Calculated properties

formula & space group & system & observed & theory & remark & result \\
\hline
lanthanum yttriate (LaYO3) & P3m1 & neutral O vacancy defect (Vac_O) (site 3 of 9), 45-atom supercell & - & PBEsol & - & computed width of the largest electronic gap close to EF 2.867 eV; computed occupied-unoccupied gap 0.359 eV \\
hafnium(IV) oxide (HfO2) & Pca21 & (1 0 0) facet, 7.8 Å thick layer & HfO2 (phase not stated): electron affinity 2.5 eV & PBEsol & - & electron affinity (EA) 3.17 eV \\
1T-PtSe2 & P-3m1 & sheet, 4 layers & - & PBE+D3(BJ) & - & vacuum work function 4.75 eV \\
Ni2Fe3(0 0 1) surface & Immm & 19.7 Å thick layer & - & LDA & - & net magnetization 1.67 μB/atom \\
Al2SbP & P-4m2 & - & - & PBE & - & hole eff. mass (directional harmonic avg.) 0.242 m0 \\
MoNbTa4C6 & Cm & - & - & r2SCAN & - & volume 11.1 Å³/atom \\
Sb2Se2Te & R-3m & 2D slab, 2L & - & r2SCAN+D4 & - & valence band maximum below the vacuum level 5.18 eV \\
Mg3Pd(1 1 1) surface & Pm-3m & 7.2 Å thick layer & - & PBE & doubtful & electronic density of states near the Fermi level (within about 0.2 eV) 0.523 states/eV per atom \\
CsCl-type AlPt(1 1 0) surface & - & 17.3 Å thick layer & - & PW91+SOC & - & electronic density of states near the Fermi level (within about 0.2 eV) 0.376 states/eV per atom \\
NiSi2 & Fm-3m & - & volume 13.17 Å³/atom (diffraction) & PBEsol & - & volume 13.1 Å³/atom \\
Cu3Au-type Ni3Pt(1 1 1) surface & - & 6.2 Å thick layer & - & PBE & - & electronic density of states near the Fermi level (within about 0.2 eV) 1.770 states/eV per atom; spin polarisation of the electronic states near the Fermi level -72.43 %; maximum local spin moment 0.808 μ_B \\
NiZnSn2 & P-3m1 & - & - & LDA & - & ΔEf -0.11 eV/atom \\